formula & space group & case & lab value & method & remark & result \\
\hline
germanium dioxide & I4_1/amd & - & GeO2 (P42/mnm): volume = 9.23 Å³/atom (diffraction) & DFT (LDA) & - & volume per atom 10.3 Å3/atom \\
Ag2AuCa3Pt3Sr3 & C2 & (100) biaxial strain, ε = -1.2% & - & DFT-r2SCAN & - & frequency of the lowest Γ-point optical mode (negative values denote imaginary frequencies) 49.03 cm-1 \\
Cu3Sn & I4/mmm & - & - & DFT-PBEsol & - & density of states within about 0.2 eV of the Fermi energy 0.237 states/eV per atom; Fermi velocity averaged over the Fermi surface 9.821 10⁵ m/s; intraband plasma frequency ω_p (isotropic average) 7.675 eV; ab-plane unscreened plasma frequency 7.789 eV; intraband plasma frequency ω_p (E ∥ c) 7.442 eV; ρ_0λ averaged over transport directions 9.141 10⁻¹⁶ Ω m² \\
WC-type molybdenum mononitride & - & - & - & DFT (LDA) & - & frequency of the lowest Γ-point optical mode (negative values denote imaginary frequencies) 525.7 cm-1 \\
sodium alanate & Cmcm & - & NaAlH4 (I41/a): volume = 11.92 Å³/atom (diffraction) & DFT-r2SCAN & - & volume per atom 13.1 Å3/atom \\
CoCu3 & Pmmm & - & - & DFT-PBEsol & - & Fermi velocity averaged over the Fermi surface 3.054 10⁵ m/s; spin polarisation of the electronic states near the Fermi level -62.58 %; isotropic shear modulus μ (Hill approximation) 69.52 GPa; E_Hill 185.0 GPa; Poisson's ratio from the Hill-averaged bulk and shear moduli 0.331; speed of sound (longitudinal, polycrystalline) 5.425 km s⁻¹ \\
Mo2RuNi & Pmm2 & - & - & DFT-PBEsol & - & volume per atom 13.6 Å3/atom \\
AsLa3S2 & Immm & - & - & DFT-PBEsol & - & Debye temperature from elastic wave velocities 305.9 K \\
BaWAs3 & C2/m & at 4.5 GPa & - & PET-OMAD-S (machine-learned potential) & - & volume per atom 25.6 Å3/atom \\
Hf2S5SeTi & Cm & under uniaxial strain of +1.5% in the [100] direction & - & TASK & - & computed E_gap 0.99 eV \\
AlNTi2 & P6_3/mmc & under uniaxial strain of +1% in the [1-100] direction & - & DFT-HSE06 & without LO-TO splitting & highest-frequency Γ mode without LO–TO splitting 618 cm-1 \\
Mo4TaW3 & Pmmm & - & - & EAM (force field) & - & volume per atom 16.1 Å3/atom \\
BaHfO8V2 & P-3m1 & - & - & DFT (LDA) & - & incompressibility 79 GPa \\
O8Sr6Zr & Fm-3m & - & - & vdW-DF3-opt2 & - & frequency of the lowest Γ-point optical mode (negative values denote imaginary frequencies) 69.65 cm-1 \\
LaMo2B2N & I4/mmm & - & - & PET-OMAD-S (machine-learned potential) & doubtful: the cell is unstable against strain in DFT & C11 236.9 GPa; C12 249.4 GPa; C13 57.05 GPa; C33 457.8 GPa; C44 67.81 GPa \\
LiNbO3-type ZnSnO3 & R3c & +1.5% uniaxial strain along [1-100] & - & rigid-ion Morse (force field) & - & strain energy per atom 1.884 meV/atom; axial stress under uniaxial loading (tensile positive) 3.637 GPa \\
barium indate & I-42m & - & - & DFT-PBEsol & - & mean clamped-ion dielectric constant 4.625; direction-averaged n(0) 2.151; birefringence (n_e − n_o) -0.025 \\
B2 CoGa & - & (111) biaxial strain, ε = +2% & - & DFT (LDA) & - & frequency of the lowest Γ-point optical mode (negative values denote imaginary frequencies) 221.3 cm-1 \\
Al4Au4LaSc2Y & C2/m & lattice fixed to that of LaYSc2Au4Ga4 & - & DFT-r2SCAN & without LO-TO splitting & highest-frequency Γ mode without LO–TO splitting 343 cm-1 \\
CrFe2NSc & P4/mmm & - & - & DFT-HSE06 & - & density of states within about 0.4 eV of the Fermi energy 0.352 states/eV per atom; spin polarisation of the electronic states near the Fermi level -22.97 %; highest spin moment of any atom 2.999 μ_B \\
Sc2Te2Se & Cc & - & - & DFT-r2SCAN & - & volume per atom 28.4 Å3/atom \\
NbSTe & P3m1 & lattice fixed to that of VSTe & - & r²SCAN+rVV10 & - & frequency of the lowest Γ-point optical mode (negative values denote imaginary frequencies) 24.00 cm-1 \\
RuTi2W2 & I4/mmm & - & - & DFT-PBEsol & - & density of states within about 0.2 eV of the Fermi energy 0.567 states/eV per atom; isotropic shear modulus μ (Hill approximation) 106.9 GPa; E_Hill 278.2 GPa; C11 428.5 GPa; C12 126.3 GPa; C13 150.4 GPa \\
Al4AsSb3 & Pmm2 & - & - & DFT-r2SCAN & - & E_f -0.34 eV atom⁻¹ \\
Cd3Mg2Se3Te2 & R3m & under uniaxial strain of -2.4% in the [0001] direction & - & DFT-PBEsol & - & frequency of the lowest Γ-point optical mode (negative values denote imaginary frequencies) 21.36 cm-1 \\
Ca2Ga4SSe7 & Pm & - & - & DFT-r2SCAN & - & E_f -1.18 eV atom⁻¹ \\
GeN3Sr3 & R-3 & - & - & DFT-PBEsol & doubtful: the gap is so narrow that the bands may be inverted & directionally averaged hole effective mass (harmonic mean) 0.987 m₀ \\
BaMgN12 & F222 & - & - & r²SCAN-L & doubtful: the cell and its end members may not have kept one structure & excess enthalpy over a mechanical mixture of Fddd BaN6 and Fddd MgN6 37.59 meV/atom \\
Ag3BiCd2O6 & C2/m & (010) biaxial strain, ε = -1% & - & DFT (LDA) & - & density of states within about 0.4 eV of the Fermi energy 0.247 states/eV per atom; strain energy per atom 2.028 meV/atom; average in-plane normal stress (+ tensile, − compressive) -2.165 GPa \\
Rh2SrZr & P4/mmm & - & - & MS0 & - & density of states within about 0.2 eV of the Fermi energy 0.391 states/eV per atom; Fermi velocity averaged over the Fermi surface 5.410 10⁵ m/s \\
YPtAuAg & I-4m2 & +0.5% uniaxial strain along [001] & - & r²SCAN+rVV10 & - & volume per atom 18.4 Å3/atom \\
AlHfSc & P4/nmm & - & - & DFT-r2SCAN & - & c-axis resistivity–mean free path product 24.41 10⁻¹⁶ Ω m² \\